Simulation summary

Task: estimate the rev-vdW-DF2 result for the (100) facet of ordered W0.25Mo0.75 (space group C2/m) (8.9 Å thick) (remark: doubtful).
Answer: density of states within about 0.2 eV of the Fermi level 0.891 states/eV per atom

Q: What does HSE06@PBE give for ferroelectric LiNbO3?
A: The theoretical band gap is 5.52 eV.
When LiNbO3 (R3c) is measured, the optical gap is 3.72 eV (single crystal, undoped).

Q: What does DFT-r2SCAN give for VSe2 (space group P-3m1) (remark: not the ground state)?
A: The density of states within about 0.2 eV of the Fermi level is 0.422 states/eV per atom, the mean Fermi velocity is 2.655 10⁵ m/s, the spin polarisation near the Fermi level is 45.94 % and the largest spin moment on one atom is 1.101 μB.

Task: estimate the DFT (LDA) result for Al1 As3 Ga2 (space group Cm).
Answer: theoretical widest gap near the Fermi level 0.804 eV and theoretical gap between filled and empty levels 0.804 eV

Q: What does HSEsol give for a (001) film of Pt2GeSi (about 11 Å thick (on the ordered crystal's own axes))?
A: The theoretical band gap is 0.00 eV.

Q: What does DFT-r2SCAN give for a neutral missing Cr atom (v_Cr) (6-fold site) in Cr2 F5 (space group C2/c) (28-atom host supercell)?
A: The net spin moment of the cell is 22 μB and the largest spin moment on one atom is 2.508 μB.

Q: What does AM05 give for the (11-20) surface of Ta2AsP (space group P-6m2) (8.3 Å film)?
A: The density of states within about 0.2 eV of the Fermi level is 0.452 states/eV per atom.

Q: What does DFT-PBEsol give for the (110) surface of PtIn2 (space group Fm-3m) (9.0 Å film)?
A: The density of states within about 0.2 eV of the Fermi level is 0.391 states/eV per atom.

Task: estimate the rev-vdW-DF2 result for ordered Sn0.5Ge0.5S (space group Pmc21).
Answer: formation energy -0.49 eV/atom

Task: estimate the DFT-PBE result for the (001) facet of Bi1 Ca2 (space group I4/mmm) (8.5 Å thick).
Answer: electron affinity 2.91 eV

Task: estimate the rev-vdW-DF2 result for an atomically thin sheet of As1 I1 Ti1 (space group P3m1) (1L nanosheet).
Answer: cleavage energy 0.41 J/m2

Q: What does DFT-PBE give for Be1 O2 Zn1 (space group Cm)?
A: The density is 4.715 g/cm³, the mean distance to the nearest neighbour is 1.744 Å, the lattice constant a is 5.200 Å, the lattice constant b is 8.986 Å, the lattice constant c is 4.811 Å and the β of the conventional cell is 90.02 °.

Task: estimate the rev-vdW-DF2 result for ordered GeTe0.5Se0.5 (space group Pmc21).
Answer: theoretical smallest direct gap 0.430 eV

Q: What does AM05 give for Mo1 Na2 O4 (space group Fd-3m)?
A: The theoretical widest gap near the Fermi level is 4.455 eV and the theoretical gap between filled and empty levels is 4.455 eV.
In experiments on it, the optical gap is 4.57 eV (absorption edge from [F(R)hv]^2 plot, UV-Vis diffuse reflectance).

Task: estimate the DFT-PBEsol result for Sb at the Ta position (Sb_Ta) in θ-TaN (substituted fraction x = 1/18) (remark: doubtful).
Answer: substitution energy 5.52 eV

Task: estimate the DFT-PBEsol result for O4 Sc1 Ta1 (space group Pc).
Answer: volume 10.7 Å³/atom

Q: What does DFT-PBEsol give for Ge1 Mo1 Si1 (space group I4mm)?
A: The density of states within about 0.2 eV of the Fermi level is 0.138 states/eV per atom.

Task: estimate the DFT-PBEsol result for the (11-20) facet of ordered In0.5Ga0.5N (space group P3m1) (6.7 Å thick).
Answer: electron affinity 4.62 eV

Task: estimate the RPBE result for the (110) facet of ordered Mg0.75Zn0.25S (space group P4/mmm) (7.6 Å thick).
Answer: ionization potential 4.92 eV

Task: estimate the DFT-PBE result for a neutral missing N atom (v_N) (site 1 of 4) in Mo5 N8 Nb3 (space group Pmm2) (relative to the pure elements, supercell of 32 atoms).
Answer: formation energy 1.95 eV

Q: What does DFT-PBEsol give for the (10-10) facet of anti-NiAs-type NbN (10.2 Å thick)?
A: The density of states within about 0.2 eV of the Fermi level is 0.502 states/eV per atom.

Task: estimate the DFT (LDA) result for a neutral Si vacancy (site 4 of 7) in GeSi7 (space group R3m) (32-atom cell, Ge-rich).
Answer: formation energy 3.16 eV

Task: estimate the DFT-PBE result for Cu at the Zn position (Cu_Zn) (site 3 of 4) in Mg1 O3 Zn2 (space group P3m1) (with 8.33% copper).
Answer: theoretical widest gap near the Fermi level 0.443 eV and theoretical gap between filled and empty levels 0.000 eV
Experiment gives Mg1 O3 Zn2 (alloy, P63mc) a band gap of 3.99 eV (film, optical transmission).

Task: estimate the DFT-PBE result for the (110) facet of zinc blende Sn0.5Ge0.5 (H-terminated 6.5 Å slab).
Answer: theoretical smallest direct gap 1.011 eV

Q: What does DFT (LDA) give for Zn3CdS2SeTe (space group Cm) (remark: doubtful: it includes the strain energy of another functional's geometry)?
A: The formation energy is -0.60 eV/atom.

Q: What does DFT-PBE give for Zr at the vanadium position (Zr_V) in ordered HfVGe0.5Si0.5 (space group P4mm) (substituted fraction x = 1/8)?
A: The density of states within about 0.4 eV of the Fermi level is 0.487 states/eV per atom.

Q: What does PBE+D3(BJ) give for Pb at the Ga position (Pb_Ga) in Ga1 Sb1 Te3 (space group R3m) (with 25% lead)?
A: The lattice constant a is 4.172 Å, the lattice constant c is 29.16 Å, the mean distance from the doped site to its 6 nearest neighbours is 3.087 Å and the change in volume per atom is 3.296 %.

Q: What does DFT-PBEsol give for the (001) facet of As1 Fe1 Ga1 Mn1 (space group P21) (9.4 Å thick) (remark: doubtful)?
A: The surface energy is 1.57 J/m2.

Q: What does r2SCAN+D3(BJ) give for a sheet of beta-GaS (space group P63/mmc) (4 layers)?
A: The mean distance to the nearest neighbour is 2.326 Å, the height between the outermost atoms is 27.93 Å and the mean spacing of the layers is 7.784 Å.

Q: What does DFT-PBEsol give for Al1 As3 Ga1 In1 (space group Imm2) (remark: doubtful: the gap is so narrow that the bands may be inverted)?
A: The hole mass (harmonic mean over directions) is 0.047 m_e.

Q: What does DFT-PBE give for the (10-10) facet of B4 ZnO (11.4 Å thick)?
A: The electron affinity is 4.89 eV.
As measured, the (10-10) surface of ZnO (P63mc) has an electron affinity of 4.6 eV ((10-10) face).

Q: What does PBE+D3 give for a neutral missing Si atom (v_Si) (site 5 of 5) in C6 Si5 Sn1 (space group P3m1) (36-atom host supercell) (remark: doubtful: the moment doesn't fit the electron count, so bands are partly filled on this k-mesh)?
A: The net spin moment of the cell is 1.125 μB and the largest spin moment on one atom is 0.602 μB.